Crystal; Space group; System; Theory; Remark; Result; lab value
ordered Hf0.25Ti0.75O2; #8; biaxially strained by -1.5% in the (100) plane; LAK; -; computed min. direct gap 3.488 eV; -
HfZrGe2O8; #3; biaxially strained by -1% in the (100) plane; r2SCAN; -; computed Eg 4.1 eV; -
CrS2; P-3m1; -; rev-vdW-DF2; -; "density of states within about 0.2 eV of the Fermi energy 0.663 states/eV per atom; average Fermi velocity 2.688 10⁵ m/s; spin polarization near EF 85.73 %; largest local spin magnetic moment μ_spin 2.298 μ_B"; -
cubic perovskite potassium magnesium trifluoride; -; +1% equibiaxial strain in (110), other strain components zero; RPBE; without LO-TO splitting; highest phonon wavenumber at q = 0 (without LO–TO splitting) 364 cm^-1; unstrained KMgF3 (Pm-3m): highest zone-centre phonon 456.7 cm⁻¹ (single crystal, infrared reflectivity at room temperature)
stannic oxide; #87; under uniaxial strain of -0.8% in the [001] direction; rigid-ion Morse (force field); -; "energy difference ΔE with respect to the unstrained lattice 0.877 meV/atom; uniaxial stress (tension positive) -2.340 GPa"; -
Sc3NiSi3; C2/m; -; PBEsol; -; average volume per atom 16 A^3/atom; -
lead cadmium sulfide PbCdS2; #156; same cell size and shape as PbCdSe2; HSE06@PBE; -; computed min. direct gap 2.377 eV; -
tantalum niobium tungsten carbide Ta2NbWC4; #187; biaxially strained by -1% in the (0001) plane; SCAN; -; density of states within about 0.2 eV of the Fermi energy 0.610 states/eV per atom; -
intermetallic WAg; #65; external pressure of 5 GPa; revPBE; -; "density of states within about 0.2 eV of the Fermi energy 0.631 states/eV per atom; average Fermi velocity 5.839 10⁵ m/s"; -
MoSSe; #187; biaxially strained by -2% in the (0001) plane; PBE+D3(BJ); -; lowest q = 0 optical phonon frequency ν_opt (minus sign if imaginary) 36.14 cm^-1; -
L12 Au3Ni; #221; -; PBEsol; doubtful; density of states within about 0.2 eV of the Fermi energy 0.581 states/eV per atom; -
Cr4GaSe8; F-43m; -; SevenNet-l3i5 (machine-learned potential); -; K0 48 GPa; -
GdCr2Ge2; I4/mmm; -; PET-OMat-S (machine-learned potential); -; average volume per atom 17 A^3/atom; -
mercury manganese sulfide HgMnS2; #8; -; PBEsol; -; enthalpy of formation -0.3 eV per atom; -
TiTaAl6; Cmmm; -; LDA; -; "a-axis length 5.354 Å; unit-cell edge length b 8.488 Å; c 5.357 Å; density 5.330 g cm⁻³; mean nearest-neighbour (NN) spacing 2.672 Å; shortest Ta–X distance (X in the first shell) 2.677 Å"; -
yttrium zinc carbide YZn3C2; #191; -; WC; -; enthalpy of formation 0.5 eV per atom; -